First-principles data

At the PET-MAD-S 1.6 (machine-learned potential) level, RhSn (P213) shows an average volume per atom of 17 Å³ per atom. As measured, it has a volume of 16.90 Å³/atom (diffraction). At the GFN1-xTB (tight binding) level, titanium(IV) oxide (TiO$_2$) (P3$_1$21, no. 152) (ε_[11$\bar{2}$0] = +0.5%, uniaxial) shows an average volume per atom of 17 Å³ per atom. As measured, unstrained TiO2 (P42/mnm) has a volume of 10.40 Å³/atom (diffraction). According to r2SCAN+rVV10, Ge2SbInTe5 (P3m1) (+1.2% biaxial strain in the (0001) plane) has an average volume per atom of 30 Å³ per atom. At the PBE level, TaBiPb$_2$O$_6$ (Fm$\bar{3}$m, no. 225) shows an average volume per atom of 16 Å³ per atom. At the AM05 level, Pb$_3$STe$_2$ (I4/mmm, no. 139) shows an average volume per atom of 31 Å³ per atom. According to PET-MAD-S 1.6 (machine-learned potential), cubic strontium titanium trioxide ((111) biaxial strain, ε = -3%) has an average volume per atom of 11 Å³ per atom. As measured, unstrained SrTiO3 (Pm-3m) has a volume of 11.85 Å³/atom (diffraction). According to r²SCAN, L21-AlNi$_2$Ti has an average volume per atom of 13 Å³ per atom. According to r²SCAN, Nb$_2$Ta$_3$TiC$_3$ (Cm, no. 8) ((001) biaxial strain, ε = +1%) has an average volume per atom of 14 Å³ per atom. At the PET-OMAD-S+D3(BJ) (machine-learned potential) level, MoSSe (P$\bar{3}$m1, no. 164) shows an average volume per atom of 17 Å³ per atom. According to PBE, tungsten diphosphide (WP$_2$) (C2/m, no. 12) (ε_[001] = +2%, uniaxial) has an average volume per atom of 15 Å³ per atom. As measured, unstrained WP2 (C2/m) has a volume of 14.60 Å³/atom (diffraction). At the SevenNet-l3i5 (machine-learned potential) level, Ti$_2$InS$_4$I (P4/mmm, no. 123) shows an average volume per atom of 27 Å³ per atom. At the PET-OMat-S (machine-learned potential) level, alpha-bismuth orthoniobate shows an average volume per atom of 15 Å³ per atom. When it is measured, the volume is 13.83 Å³/atom (diffraction). According to GFN1-xTB (tight binding), GeSi$_2$N$_4$ (Pm, no. 6) (ε_[100] = +0.8%, uniaxial) has an average volume per atom of 12 Å³ per atom. According to r²SCAN, t-hafnium(IV) oxide (2 GPa) has an average volume per atom of 11 Å³ per atom. Experiment gives HfO2 (P21/c) at ambient pressure a volume of 11.53 Å³/atom (diffraction). According to PBEsol, AlB6N4As3 (Cm) has an average volume per atom of 9 Å³ per atom. At the GFN1-xTB (tight binding) level, Si5Ge2Sn3 (R3m) (at 1.5 GPa) shows an average volume per atom of 25 Å³ per atom. At the SevenNet-l3i5 (machine-learned potential) level, La$_2$MgGeO$_6$ (P4/mmm, no. 123) shows an average volume per atom of 12 Å³ per atom. According to PBE, TiWO$_4$ (Pmn2$_1$, no. 31) has an average volume per atom of 11 Å³ per atom. At the SevenNet-l3i5 (machine-learned potential) level, zinc telluride (ZnTe) (Cmcm, no. 63) shows an average volume per atom of 24 Å³ per atom. In the lab, ZnTe (F-43m) shows a volume of 28.22 Å³/atom (diffraction). At the PBE level, Cd$_3$Se$_2$Te (Imm2, no. 44) shows an average volume per atom of 32 Å³ per atom. At the PET-MAD-S 1.6 (machine-learned potential) level, LiNa$_5$F$_6$ (C2/m, no. 12) (ε_[100] = -1.5%, uniaxial) shows an average volume per atom of 11 Å³ per atom. According to PBEsol, Zr$_2$HgCdS$_6$ (R32, no. 155) ((0001) biaxial strain, ε = +0.8%) has an average volume per atom of 22 Å³ per atom. According to PET-OMAD-S (machine-learned potential), YGaN$_2$ (P3m1, no. 156) has an average volume per atom of 15 Å³ per atom. According to PBE+D3(BJ), 1T-TiSe2 (P-3m1) has an average volume per atom of 20 Å³ per atom. Experimentally, it has a volume of 21.60 Å³/atom (diffraction). At the SevenNet-0 (machine-learned potential) level, NiPt$_7$Ge$_2$Si$_6$ (Pm, no. 6) (ε_[100] = +0.8%, uniaxial) shows an average volume per atom of 15 Å³ per atom. According to LDA, rock-salt scandium(III) nitride has an average volume per atom of 11 Å³ per atom. Experiment gives ScN (Fm-3m) a volume of 10.94 Å³/atom (diffraction). According to r²SCAN, InSc$_4$N$_5$ (C2/m, no. 12) ((001) biaxial strain, ε = -1%) has an average volume per atom of 12 Å³ per atom. At the r2SCAN+D3(BJ) level, zirconium(III) chloride (ZrCl$_3$) (P6$_3$/mcm, no. 193) shows an average volume per atom of 26 Å³ per atom. When ZrCl3 (C2/m) is measured, the volume is 40.84 Å³/atom (diffraction). At the PBE+D3(BJ) level, W$_3$NbSe$_8$ (Imm2, no. 44) ((010) biaxial strain, ε = -1%) shows an average volume per atom of 20 Å³ per atom. At the PBEsol level, VTiO$_4$ (I$\bar{4}$m2, no. 119) (relaxed from the Imm2 structure) shows an average volume per atom of 11 Å³ per atom. At the rev-vdW-DF2 level, SnPbBr$_4$ (C2/m, no. 12) shows an average volume per atom of 35 Å³ per atom. According to PBE, rock-salt thallium monobromide (Fm$\bar{3}$m, no. 225) (ε_[001] = +2.4%, uniaxial) has an average volume per atom of 39 Å³ per atom. Experimentally, unstrained TlBr (Pm-3m) has a volume of 31.52 Å³/atom (diffraction).